First-principles data

Task: estimate the r2SCAN result for Hg<sub>3</sub>GeO<sub>4</sub> (space group No. 1).
Answer: atomic volume 18.4 Å^3/atom

Task: estimate the r2SCAN result for ordered Cd<sub>0.25</sub>Zn<sub>0.75</sub>S (space group No. 121).
Answer: atomic volume 20.9 Å^3/atom

Task: estimate the r2SCAN result for LaFeGe3 (space group I4mm).
Answer: atomic volume 19.2 Å^3/atom
In the lab, it shows a volume of 19.01 Å³/atom (295 K, diffraction).

Q: What does r²SCAN+U+rVV10 give for Ni<sub>3</sub>O<sub>4</sub> (space group No. 65)?
A: The atomic volume is 9.8 Å^3/atom.

Task: estimate the r²SCAN+rVV10 result for chalcopyrite AlLiTe<sub>2</sub>.
Answer: atomic volume 29.7 Å^3/atom

Task: estimate the r²SCAN+rVV10 result for HgZn2S3 (space group Fdd2).
Answer: atomic volume 21.2 Å^3/atom

Task: estimate the r²SCAN+U result for Li3Mn2(P2O7)2 (space group P1).
Answer: atomic volume 11.7 Å^3/atom

Q: What does r2SCAN give for MnCaC (space group No. 129)?
A: The atomic volume is 16.4 Å^3/atom.

Q: What does r2SCAN give for GaPd<sub>3</sub>Li<sub>4</sub> (space group No. 229)?
A: The atomic volume is 13.1 Å^3/atom.

Task: estimate the r²SCAN+rVV10 result for Ta<sub>2</sub>Zr<sub>3</sub>C<sub>5</sub> (space group No. 166).
Answer: atomic volume 12.1 Å^3/atom

Q: What does r2SCAN give for RhCeSi<sub>3</sub> (space group No. 107)?
A: The atomic volume is 17.5 Å^3/atom.

Q: What does r2SCAN give for cubic CuSe<sub>2</sub>?
A: The atomic volume is 19.2 Å^3/atom.
In experiments on CuSe2 (Pnnm), the volume is 19.43 Å³/atom (diffraction).

Task: estimate the r2SCAN result for Ti5TaC5O (space group C2/m).
Answer: atomic volume 10.2 Å^3/atom

Task: estimate the r2SCAN result for In<sub>3</sub>Pd<sub>4</sub>Hf (space group No. 139).
Answer: atomic volume 17.5 Å^3/atom

Task: estimate the HSE06 result for In3SbO7 (space group Cmcm).
Answer: atomic volume 12.1 Å^3/atom

Q: What does r2SCAN give for MgBeSe2 (space group Pna21)?
A: The atomic volume is 21.4 Å^3/atom.

Task: estimate the r2SCAN result for SnPdZr (space group No. 62).
Answer: atomic volume 19.8 Å^3/atom
In the lab, SnPdZr (F-43m) shows a volume of 21.05 Å³/atom (diffraction).

Task: estimate the r2SCAN result for Al<sub>18</sub>Co<sub>8</sub>FeMn<sub>9</sub> (space group No. 12).
Answer: atomic volume 12.4 Å^3/atom

Q: What does HSEsol give for Ca7PtSn4Se16 (space group P-1)?
A: The atomic volume is 27.4 Å^3/atom.

Task: estimate the r²SCAN+rVV10 result for Sn<sub>7</sub>In<sub>6</sub> (space group No. 166).
Answer: atomic volume 28.1 Å^3/atom

Task: estimate the r2SCAN result for Al<sub>4</sub>W<sub>3</sub>Ge<sub>2</sub> (space group No. 5).
Answer: atomic volume 15.0 Å^3/atom

Q: What does r2SCAN give for SnCu<sub>2</sub>Se<sub>2</sub>S (space group No. 9)?
A: The atomic volume is 22.1 Å^3/atom.

Q: What does HSE06 give for farringtonite Mg<sub>3</sub>P<sub>2</sub>O<sub>8</sub>?
A: The atomic volume is 12.3 Å^3/atom.
Measurements on it find a volume of 10.99 Å³/atom (diffraction).

Task: estimate the r²SCAN+rVV10 result for SnCu<sub>2</sub>K<sub>2</sub>Te<sub>4</sub> (space group No. 42).
Answer: atomic volume 28.9 Å^3/atom

Q: What does r2SCAN give for Li<sub>4</sub>F<sub>3</sub> (space group No. 129)?
A: The atomic volume is 10.9 Å^3/atom.

Task: estimate the r2SCAN result for Na<sub>2</sub>HPO<sub>3</sub>·5H<sub>2</sub>O (space group No. 31).
Answer: atomic volume 9.4 Å^3/atom
When it is measured, the volume is 9.40 Å³/atom (diffraction).

Task: estimate the r2SCAN result for Bi<sub>3</sub>AgPd<sub>12</sub> (space group No. 123).
Answer: atomic volume 16.8 Å^3/atom

Task: estimate the r²SCAN+rVV10 result for Pr<sub>3</sub>Si<sub>6</sub>N<sub>11</sub> (space group No. 100).
Answer: atomic volume 12.4 Å^3/atom
In the lab, Pr3Si6N11 (P4bm) shows a volume of 12.35 Å³/atom (diffraction).

Q: What does r2SCAN give for Ru<sub>16</sub>FeSi<sub>15</sub> (space group No. 225)?
A: The atomic volume is 12.4 Å^3/atom.

Task: estimate the r²SCAN+U result for TiMnBa<sub>4</sub>O<sub>8</sub> (space group No. 65).
Answer: atomic volume 14.9 Å^3/atom

Task: estimate the r²SCAN+rVV10 result for Suzuki-type MgLi<sub>6</sub>Cl<sub>8</sub>.
Answer: atomic volume 17.6 Å^3/atom

Task: estimate the r2SCAN result for RuPt<sub>15</sub>Se<sub>16</sub> (space group No. 69).
Answer: atomic volume 21.7 Å^3/atom